Compound & Space group & Case & Theory & Remark & Calculated band gap [eV] & experiment \\
\hline
Ga2AlPSb2 & P3m1 & +2.25% biaxial strain in the (0001) plane, other dimensions held & PBEsol & - & 0.0 & - \\
Ba$_{3}$Al$_{2}$Si$_{2}$ & Immm, no. 71 & ε$_{biax}$ = -1% in the (001) plane & r2SCAN & - & 0.0 & - \\
high quartz (silica) & - & - & LDA & - & 5.4 & SiO2 (amorphous, fused silica): band gap 8.9 eV \\
YAgOS & I-4m2, no. 119 & - & HSE03 & - & 0.7 & - \\
WZ gallium arsenide & - & ε$_{biax}$ = -1.5% in the (0001) plane & mBJ & - & 1.5 & unstrained GaAs (phase not stated): band gap 1.42 eV (crystalline material) \\
AgAlSi$_{2}$N$_{4}$ & I-4, no. 82 & - & PBE+D3(BJ) & - & 1.9 & - \\
IrCu$_{2}$ & I4/mmm, no. 139 & - & r2SCAN & - & 0.0 & - \\
Zr2Ni8AgGa & R3m & -2% biaxial strain in the (0001) plane & PBEsol & - & 0.0 & - \\
Ca$_{2}$MnNbO$_{6}$ & P4/mmm, no. 123 & - & r2SCAN & - & 0.0 & - \\
RbCl & P63/mmc & - & WC & - & 4.8 & RbCl (Fm-3m): band gap 8.3 eV \\
In$_{3}$Ga$_{4}$AlN$_{8}$ & Pm, no. 6 & - & PBE & - & 0.6 & - \\
6H-Ba$_{4}$Ta$_{2}$O$_{9}$ & P6$_{3}$/m, no. 176 & ε$_{biax}$ = +1.2% in the (0001) plane & HSEsol & - & 5.6 & - \\
K$_{2}$MnCoF$_{6}$ & P4/mmm, no. 123 & +2.4% strain applied along the [100] axis & r2SCAN & not the ground state & 0.0 & - \\
Ga$_{3}$PAs$_{2}$ & I-4m2, no. 119 & keeping the Al$_{3}$PAs$_{2}$ lattice & LAK & - & 1.6 & - \\
CsCl-type cobalt aluminide & - & +1.5% strain applied along the [111] axis & PBEsol & - & 0.0 & unstrained CoAl (Pm-3m): band gap 0 eV (metallic, no gap) \\
Ge3SiC2 & P3m1 & - & rev-vdW-DF2 & - & 0.0 & - \\
Ru$_{2}$CoNiSi$_{8}$ & P2/m, no. 10 & - & PBEsol & - & 0.0 & - \\
Al$_{3}$Ti$_{3}$C$_{4}$ & P3m1, no. 156 & - & PBE & - & 0.0 & - \\
RbTe$_{2}$Se$_{6}$ & R-3m, no. 166 & - & r2SCAN+D3(BJ) & - & 0.0 & - \\
CdZn3SeTe3 & Pmm2 & - & RPBE & - & 0.8 & - \\
LuNbO4 & P-4m2 & - & r2SCAN & - & 1.8 & - \\
3C-SiC & F-43m & - & GW (G0W0 from PBE) & - & 2.1 & band gap 2.3 eV \\
Sc$_{2}$AlN$_{3}$ & Immm, no. 71 & - & PBE & - & 0.5 & - \\
Y$_{3}$NiAlS$_{7}$ & P6$_{3}$, no. 173 & - & PBE & not the ground state; doubtful & 0.0 & - \\